DFT results

SnSi2O6 (#5)
functional: PBE
bulk modulus K: 29 GPa

NiTi2 (Fm-3m)
functional: AM05
bulk modulus K: 137 GPa

FeSi-type RuSi (P213)
functional: MACE-MPA-0 (machine-learned potential)
bulk modulus K: 195 GPa

Nb
functional: r2SCAN
bulk modulus K: 173 GPa
observed: bulk modulus = 170.3 GPa (bcc, polycrystal, 298 K)

rock-salt SrO (#225)
functional: PBE
bulk modulus K: 85 GPa
observed: bulk modulus = 91.2 GPa

TaSbO5 (Cmmm)
functional: PET-OMAD-S (machine-learned potential)
bulk modulus K: 131 GPa

ScTaO4 (Cmmm)
functional: PBE
bulk modulus K: 191 GPa

Fe2Co7Pt (P3m1)
functional: EAM (force field)
bulk modulus K: 174 GPa

CdSnSeTe (P4/mmm)
functional: PET-MAD-S 1.6 (machine-learned potential)
bulk modulus K: 50 GPa

rutile GeO2 (#136)
functional: PBE
bulk modulus K: 202 GPa
observed: bulk modulus = 265 GPa (rutile)

Fe3Si (Pm-3n)
functional: SevenNet-l3i5 (machine-learned potential)
bulk modulus K: 182 GPa

Be3VO4 (#221)
functional: PBEsol
bulk modulus K: 227 GPa

alpha-MgCl2
functional: LDA
bulk modulus K: 25 GPa

Zn2C (#225)
functional: PET-MAD-S 1.6 (machine-learned potential)
bulk modulus K: 151 GPa

fluorite-type SnO2 (Fm-3m), on the lattice of ZrO2
functional: PET-OMat-S (machine-learned potential)
bulk modulus K: 207 GPa
observed: unstrained SnO2 (P42/mnm): bulk modulus = 203 GPa (polycrystal, ultrasonic)

HfZrB2 (#123)
functional: SevenNet-0 (machine-learned potential)
bulk modulus K: 157 GPa